Calculated properties

SevenNet-l3i5 (machine-learned potential) predicts that MgCd$_{2}$S$_{2}$Te (space group P3m1, No. 156) (remark: without LO-TO splitting) has a highest zone-center phonon frequency of 284 cm⁻¹.
PBEsol gives SrMgTiPt$_{2}$ (space group I-4m2, No. 119) (remark: without LO-TO splitting) a highest zone-center phonon frequency of 316 cm⁻¹.
r2SCAN+rVV10 predicts that YAlIn$_{2}$F$_{8}$ (space group P-1, No. 2) (remark: doubtful: the cell and its end members may not have kept one structure) has an energy of mixing from AlInF4 and YInF4 in the C2/c structure of -4.917 meV/atom.
PBEsol predicts that Mo$_{3}$AsP$_{2}$ (space group P-6m2, No. 187) has a lowest optical phonon at the zone centre (negative if imaginary) of 145.7 cm⁻¹, a resistivity from phonons at 300 K (in the basal plane) of 13.58 μΩ cm, a resistivity from phonons at 300 K (along c) of 10.40 μΩ cm, an electron-phonon coupling constant λ of 0.285 and an electrons' mean free path at 300 K of 9.323 nm.
LDA gives Ta$_{2}$Ga (space group I4/mmm, No. 139) a density of states within about 0.2 eV of the Fermi level of 0.811 states/eV per atom and a mean Fermi velocity of 3.177 10⁵ m/s.
PBEsol predicts that InAl4PAs4 (space group R3m) (+1% biaxial strain in the (0001) plane) has a lowest optical phonon at the zone centre (negative if imaginary) of 38.92 cm⁻¹.
r2SCAN+D3(BJ)-ATM predicts that anti-Ruddlesden–Popper Ca$_{4}$Bi$_{2}$O (+3% shear, axes [100] and [001]) has a lowest optical phonon at the zone centre (negative if imaginary) of 62.74 cm⁻¹, a mean electronic relative permittivity of 8.717 and a long-wavelength refractive index (mean over directions) of 2.952.
WC gives strontium monoxide (SrO) (space group P6$_{3}$/mmc, No. 194) a volume of 16.5 Å³ per atom. Experiment gives SrO (Fm-3m) a volume of 17.01 Å³/atom (diffraction).